First-principles data

| compound | space group | system | functional | result | experiment |
|---|---|---|---|---|---|
| Rh$_{2}$Al$_{3}$ | #139 | - | LAK | E$_{form}$ -0.91 eV atom⁻¹ | - |
| Fe3Pb2 | R-3m | on the lattice of Fe3Sn2 | GGA-PBEsol | average nearest-neighbor distance ⟨d$_{NN}$⟩ 2.535 angstrom; avg. NN distance at the Pb site (9 neighbors) 2.774 angstrom | - |
| Rh$_{3}$Pd | #44 | - | GGA-PBEsol | density 12.48 g cm⁻³; average nearest-neighbor distance ⟨d$_{NN}$⟩ 2.669 angstrom; cell parameter a 2.704 angstrom; b-axis lattice constant 8.764 angstrom; lattice parameter c 4.661 angstrom; avg. NN distance at the Rh site (12 neighbors) 2.692 angstrom | - |
| PtSn2V2S10 | P-3m1 | - | rev-vdW-DF2 | E$_{form}$ -0.63 eV atom⁻¹ | - |
| ordered TiIn$_{0.8}$Ga$_{0.2}$ | #123 | - | r²SCAN | V/N 18.3 Å3/atom | - |
| Ta$_{3}$Ni$_{4}$Cu | #47 | - | MACE-MPA-0 (machine-learned potential) | V/N 13.6 Å3/atom | - |
| tantalum(V) fluoride (TaF$_{5}$) | #85 | - | rev-vdW-DF2 | electron band mass 2.51 m_e | - |
| CrOs3 | Pmmn | - | GGA-PBEsol | V/N 13.3 Å3/atom | - |
| In$_{2}$Ga$_{2}$N$_{3}$As | #156 | uniaxially strained by -0.8% along [0001] | r²SCAN | average lateral strain 0.222 % | - |
| Hf$_{3}$Zr$_{2}$WN$_{6}$ | #156 | - | GGA-PBEsol | bulk modulus K 285 GPa | - |
| Mn$_{2}$CrSnS$_{6}$ | #146 | - | GGA-PBEsol | magnetic moment 0.96 μB/atom | - |
| α-Ga$_{4}$GeO$_{8}$ | #12 | uniaxially strained by +3% along [010] | GGA-PBEsol | V/N 11.0 Å3/atom | unstrained Ga4GeO8 (C2/m): volume = 10.84 Å³/atom (diffraction) |